When Al₂MgTe₄ in I-4 is calculated with the study of doping limits (r²SCAN+rVV10, against HSE06's band edges), the n-type dopability limit below the conduction-band minimum (CBM) is 0.74 eV and the p-type Fermi level limit above Ev is 0.76 eV.
When Bi₂BaO₄ in C2/m is calculated with the RPA on parting layers (on PBEsol's orbitals, with r²SCAN+rVV10's spacing and relaxation), the E_exf (RPA) is 15.1 meV Å⁻².
When an Al₄Ag₄Sc₃(112) slab in Immm is calculated with LDA, the surface energy σ is 1.48 J/m².
We ran r²SCAN on zincospiroffite (Zn₂Te₃O₈) and found that its E_form is -1.30 eV per atom. In the lab, Zn2Te3O8 (C2/c) shows a formation enthalpy of -1722 kJ/mol (powder, 298.15 K, acid-solution calorimetry in 5 N HCl).
When the (110) surface of Cr7C3 in Pnma (no spin) is calculated with PBEsol, the work function Φ is 4.45 eV.
When Mg₂Na₃SbS₆ in C2/m is calculated with r²SCAN, the single-particle level of the hole polaron measured from the VBM is 0.87 eV and the EST (hole) is 0.26 eV.
When an In₄HgTe₃(10-1) slab in P2/c is calculated with r²SCAN (remark: on (10−1), O next to In, H to Te), the energy barrier for H₂O dissociation from the molecularly adsorbed state (r²SCAN) is 1.12 eV, the ΔE‡_diss from H₂O(g) (r²SCAN) is 0.72 eV, the final-state energy for H₂O dissociation onto adjacent sites (r2SCAN) is 0.33 eV and the transition-state energy ETS for dissociative adsorption of H₂O (r²SCAN) is 0.722 eV.
When titanium monosulfide (TiS) in P-6m2 is calculated with LDA, the calculated band gap Eg is 0.00 eV.
When bcc sulfur hexafluoride in Im-3m is calculated with r²SCAN, the V/N is 14.5 Å³ per atom. In experiments on SF6 (C2/m), the volume is 12.64 Å³/atom (diffraction).
We ran r²SCAN on AuNiHf in Pnma and found that its V/N is 16.2 Å³ per atom.
When triclinic silver dimolybdate is calculated with r²SCAN, the shear modulus of elasticity is 23 GPa and the Young's modulus (Y) is 60 GPa.
When Ta₄₄SrB₉₀ in C2/m is calculated with r²SCAN, the density is 12.08 g/cm^3, the decomposition energy (negative if stable) is 85 meV atom⁻¹, the cohesion energy is 7.39 eV per atom and the DOS at the Fermi level is 0.29 per eV per atom.
When Cd₄SeS₃ in P-43m is calculated with r²SCAN+rVV10, the magnetic moment per atom is 0.00 μB per atom.
We ran PBEsol on Ti3V2Si3 in P63/mcm and found that its density is 4.89 g/cm^3, its decomposition energy (negative if stable) is -30 meV atom⁻¹ and its DOS at the Fermi level is 0.81 per eV per atom.
We ran r²SCAN on InZr4Se8 in R-3m and found that its magnetic moment per atom is 0.00 μB per atom.
When Hf2Co3Ni4 in C2 is calculated with r²SCAN, the density is 11.19 g/cm^3, the cohesion energy is 5.34 eV per atom and the DOS at the Fermi level is 0.755 per eV per atom.
When the (101) surface of Ba3In2O6 in I4/mmm is calculated with r²SCAN, the ionization potential (semilocal DFT) is 4.42 eV and the E_vac − E_CBM (semilocal DFT) is 3.02 eV.
We ran HSE06 on SnMnCdO₄ in P4₁22 and found that its magnetic moment per atom is 0.00 μB per atom.
When Zn7Sb2O12 in C2/c is calculated with r²SCAN, the magnetic moment per atom is 0.00 μB per atom.
We ran r²SCAN on PtFe₈ in I4/mmm and found that its density is 9.67 g/cm^3, its decomposition energy (negative if stable) is 11 meV atom⁻¹, its cohesion energy is 4.89 eV per atom and its DOS at the Fermi level is 0.45 per eV per atom.
When Ca4HfN4 in P-1 (face: (0 1 -1), atoms: as cut) is calculated with a search for surface states (r²SCAN), the calculated part of the energy gap Eg taken up by surface states is 0.60 eV, the calculated extent of occupied surface states into the band gap is 0.18 eV and the calculated extent of unoccupied surface states into the band gap is 0.42 eV.
We ran r²SCAN on PtPdSi₂ in P2₁/m and found that its V/N is 14.9 Å³ per atom.
We ran BEEF-vdW, on RPBE's structures on the (10-10) surface of CoNiAs2 in P-3m1 and found that its ΔE_ads of H* (DFT, BEEF-vdW) is 0.06 eV, its ΔE_ads of O* (DFT, BEEF-vdW) is 0.80 eV and its ΔE_H* − ΔE_O* from BEEF-vdW is -0.75 eV.
When ZrHfC₂ in P4/mmm is calculated with PBEsol, the magnetic moment per atom is 0.00 μB per atom.
We ran r²SCAN on BiNaTe₂ in R-3m and found that its density is 6.14 g/cm^3, its decomposition energy (negative if stable) is -58 meV atom⁻¹ and its cohesion energy is 2.62 eV per atom.
When Sc6Mg2O in P-3m1 is calculated with r²SCAN, the E_form is -0.71 eV per atom.
We ran HSE06 with spin-orbit coupling where it matters, at 300 K on CaSnO3 in Pnma and found that its conduction-band DOS effective mass from HSE06 is 0.39 m_e.
We ran r²SCAN on Rh₃Hf₇ in P6₃mc and found that its density is 12.83 g/cm^3, its decomposition energy (negative if stable) is 51 meV atom⁻¹, its cohesion energy is 6.66 eV per atom and its DOS at the Fermi level is 0.94 per eV per atom.
We ran r²SCAN+rVV10 on a neutral Ag vacancy in Ag2MgGeTe4 in I-42m (Ag-rich) and found that its formation energy E_f is 0.25 eV.
We ran r²SCAN on BaGa2B2O7 in Cmcm and found that its calculated smallest direct band-gap energy Eg,dir is 4.89 eV.
We ran r²SCAN on Er2Cu11Ga6 in R-3m and found that its shear modulus of elasticity is 51 GPa and its Young's modulus (Y) is 134 GPa.
When Th3P4-type Nd₃Se₄ is calculated with r²SCAN+rVV10, the density is 7.07 g/cm^3, the decomposition energy (negative if stable) is 29 meV atom⁻¹ and the DOS at the Fermi level is 0.70 per eV per atom.